Computed values

DFT-LDA gives CdPbS2 (P4/mmm) (at 6 GPa) a cell volume per atom of 21 Å³/atom.
DFT (PBE) gives GaMnPt2 (Fm-3m) a cell volume per atom of 15 Å³/atom.
PET-OMat-S+D3(BJ) (machine-learned potential) gives ε-cobalt monosilicide (+2.4% biaxial strain in the (111) plane, other dimensions held) an E_strain of 19.86 meV atom⁻¹ and an average in-plane stress (tensile positive) of 11.88 GPa.
PET-OMAD-S (machine-learned potential) predicts that TiOF2 (P4/mmm) (at 3 GPa) has a cell volume per atom of 14 Å³/atom.
HSE06 hybrid DFT predicts that Ge5SSe2Te2 (Cm) has a calculated band gap of 0.5 eV.
PBE+SOC gives gray antimony (Sb) (+2% biaxial strain in the (0001) plane, other dimensions held) a calculated band gap of 0.0 eV. When unstrained Sb (amorphous) is measured, the band gap is 0.1 eV.
SCAN gives HfMo2W2Zr (Imm2) (+2.25% biaxial strain in the (001) plane) a mean density of states in a window of roughly ±0.2 eV centred on EF of 0.478 states/eV per atom.
DFT (PBEsol) gives In2AlN3 (Imm2) (-1.2% uniaxial strain along [001]) an E_strain of 0.661 meV atom⁻¹ and a σ (uniaxial, tension positive) of -1.226 GPa.
DFT (PBE) gives O6PbSn2Sr (P4/mmm) a calculated band gap of 1.5 eV.
DFT (PBE) predicts that Zr2MoCN2 (P3m1) (remark: doubtful: it includes the strain energy of another functional's geometry) has a heat of formation of -1.1 eV per atom.
SevenNet-0+D3(BJ) (machine-learned potential) predicts that O6PbSrTi2 (P4/mmm) has a cell volume per atom of 12 Å³/atom.
PBE+rVV10L predicts that hcp platinum (P63/mmc) has a mean density of states in a window of roughly ±0.2 eV centred on EF of 1.951 states/eV per atom and a mean Fermi speed of 3.638 10⁵ m/s.
PBE+D3(BJ) predicts that ordered W0.75Mo0.25Se2 (Imm2) (-1.5% biaxial strain in the (010) plane) has a distance from molybdenum to the furthest atom in its first coordination sphere of 2.524 Å and an εzz (z normal to the (010) plane) of 0.613 %.
DFT (PBE) gives Li6Hf2O7 (C2/c) (-2.4% uniaxial strain along [100]) a me* of 0.76 m0.
r2SCAN meta-GGA predicts that CoGePtSi (Pmn21) (remark: doubtful: it includes the strain energy of another functional's geometry) has a heat of formation of -0.4 eV per atom.
DFT (PBE) gives AlLaSi (I41md) (+1% biaxial strain in the (001) plane) (remark: without LO-TO splitting) a top zone-centre optical mode of 416 cm^-1. Experimentally, unstrained AlLaSi (body-centered tetragonal, LaPtGe-type, I41md) has a highest zone-centre phonon of 422 cm⁻¹ (single crystal, 300 K, polarized Raman spectroscopy).